First-principles data

| Compound | Symmetry | measured | Theory | Result |
|---|---|---|---|---|
| ordered Na1.5Li0.5NpO3 | P-1, no. 2 | - | hybrid DFT (HSE06) | calculated minimum vertical gap between the valence and conduction bands 3.29 eV |
| Lu(SH)S | Cmc21, no. 36 | - | hybrid DFT (HSE06) | calculated minimum vertical gap between the valence and conduction bands 3.57 eV; calculated E_gap with SO coupling 3.01 eV |
| C10H9I3N2 | P-1, no. 2 | - | hybrid DFT (HSE06) | calculated minimum vertical gap between the valence and conduction bands 2.15 eV; calculated E_gap with SO coupling 1.98 eV; calculated smallest direct gap including spin–orbit coupling (SOC) 2.00 eV |
| NaInNpCl6 | P-31c | - | hybrid DFT (HSE06) | calculated minimum vertical gap between the valence and conduction bands 2.16 eV |
| K2ZrGeS5 | Cmc21, no. 36 | - | hybrid DFT (HSE06) | calculated minimum vertical gap between the valence and conduction bands 1.78 eV; calculated E_gap with SO coupling 1.78 eV |
| ordered Cs0.25K0.5Li0.25Cl | Cmcm, no. 63 | - | hybrid DFT (HSE06) | calculated minimum vertical gap between the valence and conduction bands 6.47 eV; calculated E_gap with SO coupling 6.45 eV |
| Lu2CdS4 thiospinel | - | band gap = 2.5 eV (powder, 300 K, optical) | hybrid DFT (HSE06) | calculated minimum vertical gap between the valence and conduction bands 2.14 eV; calculated E_gap with SO coupling 2.10 eV |
| Cu3O3F | P-1 | - | hybrid DFT (HSE06) | calculated minimum vertical gap between the valence and conduction bands 1.47 eV |